Calculations on a Sb_{Se} center (site 6 of 6) in trigonal HfTiSSe3 (space group P3m1, #156) (1 out of 18) with HSE06+D3(BJ) yield a density of states within about 0.4 eV of the Fermi level of 0.196 states/eV per atom.
Calculations on an As_{Te} center (site 2 of 2) in hexagonal WMo2Se2Te4 (space group P-6m2, #187) (1 out of 16) with TM (remark: doubtful: the moment doesn't fit the electron count, so bands are partly filled on this k-mesh) yield a net spin moment of the cell of 0.792 μB and a largest spin moment on one atom of 0.124 μB.
Calculations on a Mn_{Ti} center in hexagonal Ti2Si3 (space group P63/mmc, #194) (1 out of 16) with vdW-DF-C09 (remark: doubtful: it includes the strain energy of another functional's geometry) yield a substitution energy of 1.40 eV.
With MACE-MPA-0 (machine-learned potential), we obtain for a V_{La}^0 center in hexagonal La2CuZnSi2 (space group P-6m2, #187) (24-atom simulation cell, with respect to the elemental phases) a defect formation energy of 3.62 eV.
With optB86b-vdW, we obtain for a V_{Hf}^0 center (site 2 of 2) in rhombohedral Hf4InTe8 (space group R-3m, #166) (26-atom simulation cell, with respect to the elemental phases) (remark: doubtful: it includes the strain energy of another functional's geometry) a defect formation energy of 3.70 eV.
Calculations on monoclinic HfVS2Se2 (space group Pm, #6) with r2SCAN (remark: doubtful: it includes the strain energy of another functional's geometry) yield an energy of formation of -1.26 eV per atom.
With MACE-MPA-0 (machine-learned potential), we obtain for ZnGeN2 (space group I-42d) (remark: without LO-TO splitting) a top optical phonon of 709 cm⁻¹. Experiment gives ZnGeN2 (Pna21) a highest zone-centre phonon of 785.9 cm⁻¹ (single crystal, polarized micro-Raman).
Calculations on a neutral Li vacancy (6-fold site) in K2Li3I5 (space group C2/m) (30-atom cell, from the pure elements) with r2SCAN yield a defect formation energy of 3.74 eV.
With PBEsol, we obtain for orthorhombic Ir6Rh6Ti3Al (space group Fmm2, #42) an energy of formation of -0.62 eV per atom.
Calculations on hexagonal NbCo (space group P63/mmc, #194) with HSE06 yield a density of states within about 0.4 eV of the Fermi level of 0.809 states/eV per atom.
With rev-vdW-DF2, we obtain for a S_{Se} center in trigonal InGa3Te3Se (space group P3m1, #156) (1 out of 4) (remark: doubtful: the reference from which the result counts may be unsound) a substitution energy of -0.19 eV.
Calculations on a neutral Cl vacancy in Cs2LuAgCl6 (space group Fm-3m) (40-atom cell) with RS-DDH (remark: doubtful) yield a theoretical widest gap near the Fermi level of 2.724 eV.
Calculations on a neutral F vacancy (site 1 of 2) in Li2CrF6 (space group P42/mnm) (36-atom cell) with HSE06 yield a theoretical gap between filled and empty levels of 0.473 eV, a net spin moment of the cell of 9 μB and a largest spin moment on one atom of 2.802 μB.
With r2SCAN, we obtain for orthorhombic BaSrNi4Zn6 (space group Amm2, #38) a density of 6.782 g/cm³, a mean distance to the nearest neighbour of 2.566 Å, a lattice constant a of 5.146 Å, a lattice constant b of 10.24 Å, a lattice constant c of 7.916 Å and a mean distance from Sr to its 21 nearest neighbours of 3.462 Å.
Calculations on a Pd_{i}^0 center in tetragonal Pd5ZnP (space group P4/mmm, #123) (28-atom simulation cell) with rev-vdW-DF2 yield a density of states within about 0.4 eV of the Fermi level of 0.418 states/eV per atom.
Calculations on a (010) slab of orthorhombic MgZnTe2 (space group Pna21, #33) (13.3 Å thick film) with r2SCAN yield an electron affinity of 3.02 eV.
With MACE-MPA-0 (machine-learned potential), we obtain for Ti8Nb2C7N (space group Pm) (middle pair) an interaction energy of the pair (negative for attraction) of -0.004 eV.
Calculations on a P_{Se} center (site 2 of 2) in monoclinic Pb3S2Se (space group Cm, #8) (1 out of 6) with HSE06 yield a theoretical widest gap near the Fermi level of 0.690 eV and a theoretical gap between filled and empty levels of 0.000 eV.
Calculations on a V_{Sn}^0 center (5-fold site) in tetragonal Ba2SrPd4Sn3 (space group P-4m2, #115) (30-atom simulation cell) with HSE06 yield a density of states within about 0.4 eV of the Fermi level of 0.466 states/eV per atom.
With HSE06, we obtain for a (010) slab of monoclinic CdSnZnO3 (space group P21/m, #11) (6.6 Å thick film) a mean distance to the nearest neighbour of 2.011 Å, a distance between the film's outermost nuclei of 4.200 Å and a shortest distance between two atoms of 1.927 Å.
With MACE-MPA-0 (machine-learned potential), we obtain for an Y_{Al}^0 center (12-fold site) in tetragonal YMn2Al5 (space group I4/mmm, #139) (32-atom simulation cell, with respect to the elemental phases) a defect formation energy of 1.11 eV.
With rVV10, we obtain for an I_{Te} center in cubic Sr4BiTe3 (space group Pm-3m, #221) (1 out of 12) (remark: doubtful: it includes the strain energy of another functional's geometry) a substitution energy of -1.15 eV.
With LDA, we obtain for a (110) slab of cubic IrIn2 (space group Fm-3m, #225) (11.2 Å thick film) a theoretical band gap of 0.00 eV.
Calculations on A15 V3Al with OFR2 yield a net moment of 0.34 μB per atom.
Calculations on a V_{Y}^0 center (17-fold site) in monoclinic Y3Zn9Al2 (space group C2/m, #12) (28-atom simulation cell) with r2SCAN yield a density of states within about 0.4 eV of the Fermi level of 0.455 states/eV per atom.
With HSE06, we obtain for a V_{S}^0 center (site 3 of 3) in orthorhombic Mo2S3Te (space group Pmc21, #26) (24-atom simulation cell, with respect to the elemental phases) (remark: doubtful: it includes the strain energy of another functional's geometry) a defect formation energy of 3.12 eV.
Calculations on a V_{In}^0 center in tetragonal ScTi2InC (space group P4/mmm, #123) (30-atom simulation cell, with respect to the elemental phases) with LDA (remark: doubtful: it includes the strain energy of another functional's geometry) yield a defect formation energy of 4.41 eV.
With r2SCAN, we obtain for a (110) slab of tetragonal SrCa2Zn3 (space group P4/mmm, #123) (7.8 Å thick film) a surface energy of 0.70 J/m².
Calculations on the (10-11) surface of Li6UO6 (space group R-3m) (15.5 Å film) with MACE-MPA-0 (machine-learned potential) yield a surface energy of 0.49 J/m².
With MACE-MPA-0 (machine-learned potential), we obtain for a (110) slab of tetragonal Ta5Mo3 (space group P4/mmm, #123) (11.4 Å thick film) a surface energy of 2.64 J/m².
With HISS, we obtain for Nb substituting for In in zinc-blende InAs (space group F-43m) (25% Nb) a theoretical widest gap near the Fermi level of 0.902 eV, a theoretical gap between filled and empty levels of 0.902 eV, a net spin moment of the cell of 2 μB and a largest spin moment on one atom of 1.482 μB. Experimentally, undoped InAs (F-43m) has a band gap of 0.36 eV.
With r2SCAN+D4, we obtain for a V_{P}^0 center (site 2 of 2) in orthorhombic Ga2Al2P3Sb (space group Amm2, #38) (32-atom simulation cell) a net spin moment of the cell of 1 μB and a largest spin moment on one atom of 0.111 μB.